DFT results

| formula | space group | observed | method | result |
|---|---|---|---|---|
| ErAl3(BO3)4 | R32 | - | DFT-r2SCAN | zz component of the Al electric-field-gradient tensor in its principal axis system -0.35 ×10²¹ V/m²; η$_{Q}$(Al) 0.25; Al quadrupolar coupling constant C$_{Q}$ (absolute value) 1.26 MHz; highest pure quadrupole resonance frequency of aluminum 0.373 MHz |
| Ba$_{2}$Cu$_{2}$P$_{2}$Te$_{2}$O$_{13}$ | C2/c | - | r2SCAN shifted to the HSE06 gap | static refractive index n(0) 1.85; optical permittivity ε$_{opt}$ 3.42; index of refraction n for 589 nm light 1.88; birefringence in the long-wavelength limit 0.159; birefringence at 589 nm 0.184; Abbe value 35 |
| cubic HfP$_{2}$O$_{7}$ | Pa$\bar{3}$ | - | DFT-r2SCAN | Pugh's ductility index (B/G) 2.59; v$_{l}$ 7.39 km/s; transverse speed of sound 3.73 km/s; Debye sound velocity v$_{D}$ 4.18 km/s; Debye temperature (Θ$_{D}$) 505 K; minimal lattice thermal conductivity (k$_{min}$) 1.4 W/(m K) |
| Pd4Ag3Te | I4/mmm | - | DFT-r2SCAN | tellurium 5p occupation number per atom 4.0; E$_{F}$-referenced center of mass of the occupied Te 5p partial DOS -5.01 eV |
| Zr$_{2}$TaSe$_{6}$ | C2/m | - | r2SCAN+rVV10 | bulk elastic modulus 36 GPa |
| SrIn$_{2}$Sn$_{2}$ | I4/mmm | - | DFT-r2SCAN | closest In–In contact distance 2.78 Å; minimum indium–tin bond distance d$_{min}$ 2.97 Å; minimum strontium–tin bond distance d$_{min}$ 3.80 Å |
| cubic perovskite BaRuO3 | Pm-3m | BaRuO3 (R-3m): volume 13.78 Å³/atom (diffraction) | DFT-r2SCAN | atomic volume 13.0 A^3/atom |
| Na$_{2}$MnPd$_{2}$O$_{6}$ | C2/m | - | r2SCAN+U shifted to the HSE06 gap | static refractive index n(0) 2.90; optical permittivity ε$_{opt}$ 8.39; index of refraction n for 589 nm light 2.30; birefringence in the long-wavelength limit 0.827; birefringence at 589 nm 1.288; photon energy hν at the 1 per micron onset of direct absorption 1.13 eV |